DFT results

CuBa<sub>2</sub>O<sub>2</sub>Br (R-3m, no. 166) by r²SCAN -> shear modulus 15 GPa, elastic modulus 41 GPa
Sn<sub>2</sub>GaCo<sub>2</sub> (P-3m1, no. 164), spin polarization neglected by r²SCAN -> shear modulus 62 GPa, elastic modulus 161 GPa
thorium nitride fluoride (F-43m, no. 216) by r²SCAN -> shear modulus 73.9 GPa, elastic modulus 194 GPa
barium holmium nickel oxide BaHo₂NiO₅ (No. 127) by r²SCAN -> shear modulus 87 GPa, elastic modulus 222 GPa
MgLiF<sub>3</sub> (R3c, no. 161) by r²SCAN -> shear modulus 50 GPa, elastic modulus 125 GPa
bcc tungsten by r²SCAN -> shear modulus 162 GPa, elastic modulus 417 GPa; vs expt.: shear modulus 157 GPa (polycrystal, 298 K, typical value, isotropic), Young's modulus 410 GPa (bcc, 293 K)
rock-salt thallium(I) iodide by r²SCAN -> shear modulus 6 GPa, elastic modulus 17 GPa
cubic cadmium(II) fluoride by r²SCAN -> shear modulus 35 GPa, elastic modulus 94 GPa; vs expt.: shear modulus 33 GPa
NaLiF2 (R-3m) by r²SCAN -> shear modulus 36 GPa, elastic modulus 92 GPa
Ti<sub>2</sub>NdNaO<sub>6</sub> (Pmn2<sub>1</sub>, no. 31) by r²SCAN -> shear modulus 82 GPa, elastic modulus 210 GPa
AlSbO4 (P21212) by r2SCAN+rVV10 -> shear modulus 128 GPa, elastic modulus 323 GPa
r-BS (R-3m) by r²SCAN -> shear modulus 38 GPa, elastic modulus 88 GPa
tetragonal zirconium trialuminide by r²SCAN -> shear modulus 91 GPa, elastic modulus 214 GPa; vs expt.: Young's modulus 200 GPa (295 K, Berkovich nanoindentation)
W<sub>6</sub>Sc<sub>3</sub>MgN<sub>12</sub> (P312, no. 149) by r²SCAN -> shear modulus 187 GPa, elastic modulus 457 GPa
tetragonal zirconium oxysulfide (P4/nmm, no. 129) by r²SCAN -> shear modulus 93 GPa, elastic modulus 238 GPa
yttrium borate (R-3c, no. 167) by r²SCAN -> shear modulus 59 GPa, elastic modulus 157 GPa
PtNa<sub>2</sub>O<sub>2</sub> (Immm, no. 71) by r²SCAN -> shear modulus 31 GPa, elastic modulus 83 GPa
RuSi<sub>37</sub> (R3, no. 146) by r²SCAN -> shear modulus 66 GPa, elastic modulus 162 GPa